Q: What does r²SCAN give for substitutional vanadium on the magnesium site in chalcopyrite MgGeP$_{2}$ (1 in 8)?
A: The net spin moment of the cell is 3.004 μB and the largest spin moment on one atom is 2.333 μB.

Task: estimate the r²SCAN result for ScTaC2 in Pmmn.
Answer: lattice constant a 3.203 Å, lattice constant b 4.527 Å and lattice constant c 6.479 Å

Task: estimate the HSE06 result for substitutional zirconium on the calcium site (ZrCa) (site 2 of 2) in two-layer pseudowollastonite (CaSiO$_{3}$) in C2/c, #15 (1 in 6).
Answer: lattice constant a 11.79 Å, lattice constant b 6.810 Å, lattice constant c 10.56 Å, mean distance from the doped site to its 8 nearest neighbours 2.496 Å and change in volume per atom -1.032 %

Task: estimate the PBEsol result for a neutral fluorine-site vacancy (VF) in CaAuF$_{4}$ in I4/mcm, #140 (24-atom cell, from the pure elements).
Answer: formation energy 2.3 eV

Q: What does vdW-DF-cx give for Ba$_{2}$BiTaO$_{6}$ in R$\bar{3}$, #148?
A: The computed widest gap near the Fermi level is 2.531 eV and the computed gap between filled and empty levels is 2.531 eV.
Experimentally, Ba2BiTaO6 (R-3) has a band gap of 3.2 eV (film, 40 nm, optical absorption).

Task: estimate the r2SCAN+D3(BJ)-ATM result for the (110) surface of AgSnBi in I4mm (11.9 Å film).
Answer: work function 4.1 eV

Task: estimate the PBEsol result for Sr3CaZr4N8 in C2/m.
Answer: density of states within about 0.4 eV of the Fermi level 0.206 states/eV per atom

Q: What does HSE06 give for Cs$_{2}$SbSnH in P$\bar{1}$, #2?
A: The computed widest gap near the Fermi level is 0.984 eV and the computed gap between filled and empty levels is 0.984 eV.

Q: What does PBEsol give for a neutral C interstitial in Zr4NiGe in I422 (24-atom cell, from the pure elements)?
A: The formation energy is -0.2 eV.

Q: What does PBEsol+SOC give for substitutional hafnium on the yttrium site (HfY) in thortveitite-type Y$_{2}$Si$_{2}$O$_{7}$ (1 in 6)?
A: The net spin moment of the cell is 0.928 μB, the largest spin moment on one atom is 0.465 μB and the largest orbital moment on one atom, in size is 0.139 μB.

Task: estimate the PBEsol result for the (100) surface of ZrNb2VN4 in Imm2 (4.5 Å film).
Answer: surface energy 2.7 J/m²

Task: estimate the HSE06 result for a neutral Sn vacancy (4-fold site) in Ca2Rh4Sn3Sb in P-4m2 (30-atom cell, from the pure elements) (remark: doubtful: it includes the strain energy of another functional's geometry).
Answer: formation energy 1.8 eV

Q: What does r²SCAN give for substitutional hafnium on the titanium site (Hf$_{\mathrm{Ti}}$) in TiV in P4/nmm, #129 (1 in 16)?
A: The density of states within about 0.4 eV of the Fermi level is 1.467 states/eV per atom.

Task: estimate the r2SCAN+D3(BJ) result for a 2D sheet of TiS$_{2}$I$_{2}$ in C2/m, #12 (3 layers).
Answer: electron affinity 5.1 eV

Task: estimate the HSE06 result for MgBeZn$_{2}$Te$_{4}$ in Pm, #6.
Answer: formation energy -0.7 eV per atom

Task: estimate the optB88-vdW result for substitutional potassium on the barium site (KBa) in BaMgAu in P$\bar{6}$m2, #187 (1 in 8).
Answer: density of states within about 0.4 eV of the Fermi level 0.658 states/eV per atom